First-principles data

formula	space group	case	experiment	functional	remark	result
ordered Hg0.5Zn0.5Se	P-4m2, No. 115	-	-	LDA	doubtful: it includes the strain energy of another functional's geometry	energy per atom referenced to the P-3m1 structure -148.7 meV atom⁻¹
BiYSbO4Br	I4/mmm, No. 139	-	-	PET-OMat-S (machine-learned potential)	-	cell volume per atom 17.3 Å³ per atom
Sn3Ge8C	Pm, No. 6	-	-	PBE+D3	-	near-Fermi-level density of states (DOS, window half-width ≈ 0.4 eV) 0.149 states/eV per atom
ZnMg5O6	C2/m, No. 12	+2% biaxial strain in the (001) plane, other dimensions held	-	AM05	doubtful	reciprocal of the direction-averaged inverse hole effective mass 1.642 mₑ
CdMnS2	Cm	+1.6% uniaxial strain along [100]	-	PBEsol	-	total magnetic moment per atom 1.25 μB per atom
ordered Ba0.5Sr0.5Ga2	Pmmm, No. 47	-	-	PBE	-	calculated density 4.987 g/cm³; average nearest-neighbor distance 2.869 Å; length of lattice vector a 4.406 Å; lattice constant b 4.988 Å; cell parameter along the c axis 7.633 Å; average nearest-neighbor distance at the 12-coordinate Sr site 3.553 Å
CdAgMg2	Fm-3m, No. 225	-	-	revPBE+D3(BJ)	-	calculated energy band gap 0.00 eV
TiSi2O6	C222, No. 21	at 6 GPa	-	PBE	-	cell volume per atom 15.3 Å³ per atom
ordered K0.25Cs0.75Br0.25I0.25Cl0.5	P4/mmm, No. 123	-	-	PET-OMat-S (machine-learned potential)	-	cell volume per atom 48.1 Å³ per atom
NiPt3Si4	Pm, No. 6	-	-	MACE-MPA-0 (machine-learned potential)	-	cell volume per atom 14.5 Å³ per atom
Ni12Sc2P7	P-6, No. 174	-	a = 9.013, c = 3.59 Å (diffraction)	PBE	-	length of lattice vector a 8.975 Å; cell parameter along the c axis 3.595 Å
HfSiO4 (hafnium silicate)	C2/m, No. 12	-	-	HSE06@PBE	-	calculated minimum direct energy gap 6.795 eV
ordered Zr0.25Ti0.75O2	C2/m, No. 12	at 3 GPa	-	r²SCANh	-	calculated minimum direct energy gap 3.275 eV
SnPbO2	P4/nmm	-	-	rev-vdW-DF2	-	calculated minimum direct energy gap 1.673 eV
ordered CdS0.6Se0.4	R-3m, No. 166	-	-	WC	-	formation energy -0.57 eV per atom
Pt3SnS4Se4	P2/m, No. 10	-	-	HSE06@PBE	-	calculated energy band gap 0.57 eV
Ga6GdNa	P4/mmm, No. 123	-4.5% biaxial strain in the (110) plane	-	PBE	-	relative change in the (110) interplanar spacing 3.872 %
BaPbPI	Pmm2	on the lattice of BaPbAsI	-	rev-vdW-DF2	-	calculated energy band gap 0.00 eV
ordered W0.25Mo0.75S1.5Se0.5	Cm, No. 8	at 6 GPa	-	PBE+D3(BJ)	-	calculated energy band gap 0.41 eV
Mo4S3Se4Te	Cm	-	-	LDA	-	reciprocal of the direction-averaged inverse hole effective mass 0.996 mₑ
InCaRbP2	P-4m2, No. 115	-	-	PBEsol	without LO-TO splitting	maximum zone-center phonon frequency (no LO-TO splitting) 319 cm^-1
ordered Sn1.5Si1.5P4	P-6, No. 174	at 0.5 GPa	-	PBEsol	-	volume change -0.902 %
VInLi4O6	Cm, No. 8	+1% biaxial strain in the (001) plane	-	PBEsol	-	longest O–X distance (X = first-shell neighbor) 1.967 Å; relative change in the (001) interplanar spacing -1.288 %
Sc2PbSnO6	R3	-	-	r2SCAN	-	electron band mass 0.81 mₑ